Computed values

* CoAl2O4 [Fd-3m], on the lattice of CoFe2O4: WC calculated energy gap 0.67 eV [measured: CoAl2O4 (Fd-3m): band gap = 3.9 eV (powder, nanostructure, diffuse reflectance)]
* Mg2TlAl [F-43m, No. 216]: DFT-PBE (remark: doubtful) mean carrier speed at the Fermi energy 9.355 10⁵ m/s